Calculated properties

rev-vdW-DF2 predicts that HfSSe [P2/m, No. 10] has a calculated E_gap of 0.49 eV.

DFT (PBEsol) predicts that Mg3CdO4 [Pm-3m, No. 221] (-1.5% biaxial strain parallel to (111)) has a calculated E_gap of 1.06 eV.

HSEsol predicts that gray As [R-3m] has a calculated E_gap of 0.00 eV. Measurements on As (grey amorphous) find a band gap of 1.2 eV (300 K).

hybrid DFT (HSE06) predicts that AlCl3 [R-3, No. 148] (lattice fixed to that of FeCl3) has a calculated E_gap of 6.28 eV.

HSE06@PBE gives HgZnS2 [P3m1, No. 156] (+1% biaxial strain parallel to (10-10)) a calculated E_gap of 1.37 eV.

DFT (PBEsol) predicts that Ti6CN5 [P2/m] (+3% uniaxial strain along [010], other dimensions held) has a calculated E_gap of 0.00 eV.

DFT (r2SCAN) gives 1T-HfS2 a calculated E_gap of 1.16 eV. In experiments on it, the band gap is 2.0 eV (indirect).

DFT (r2SCAN) gives IrRh2Co3 [Cm, No. 8] a calculated E_gap of 0.00 eV.

DFT (PBE) predicts that Cs2TaBiS6 [Fm-3m, No. 225] has a calculated E_gap of 0.00 eV.

optB88-vdW gives CdCoS2 [R3m, No. 160] a calculated E_gap of 0.00 eV.

HSE06@PBE gives Sb2STe2 [R3m, No. 160] (ε_biax = +1% in the (0001) plane, all other strains zero) (remark: doubtful: the k-points may have missed a band edge, or a crossing of bands) a calculated E_gap of 0.66 eV.

DFT-LDA predicts that CeO2 [I41/amd, No. 141] has a calculated E_gap of 1.72 eV. In the lab, CeO2 (cubic, Fm-3m) shows a band gap of 3.2 eV.

DFT (r2SCAN) gives K2MgZrO4 [F-43m] a calculated E_gap of 2.55 eV.

revPBE predicts that Ga7P4As3 [R3] (-0.5% biaxial strain in the (0001) plane) has a calculated E_gap of 1.41 eV.

PBE0@PBE predicts that GeO2 [C2/c, No. 15] has a calculated E_gap of 6.01 eV. As measured, GeO2 (rutile, P42/mnm) has a band gap of 4.68 eV (10 K, optical absorption).

HSE06@PBE gives Ag2TaNbO6 [C2/c, No. 15] a calculated E_gap of 3.90 eV.